Calculated properties

formula  symmetry  system  method  volume [Å³/atom]  experiment
CrAl₃  I4/mmm, tetragonal  -  DFT-LDA  13.7  -
AsTaO4  P-4m2  -  GGA-PBEsol  10.8  -
MnP-type WP  Pnma  -  r²SCAN  14.5  volume = 14.39 Å³/atom (diffraction)
Sb₂InSn  P4/mmm, tetragonal  -2% (001) biaxial strain  HISS  27.0  -
NaTaI6  C2/m  -1% biaxial strain in the (010) plane  HSE06+D3  40.1  -
C₂₀H₁₆Br₂  P1̄, triclinic  +0.75% (001) biaxial strain  r2SCAN+rVV10  10.3  unstrained C20H16Br2 (P-1): volume = 10.60 Å³/atom (133 K, diffraction)
BaCu2O2  I41/amd  -  GGA-PBEsol  16.1  volume = 16.48 Å³/atom (diffraction)
ScCuSe2  R-3m  -  SevenNet-0 (machine-learned potential)  25.6  -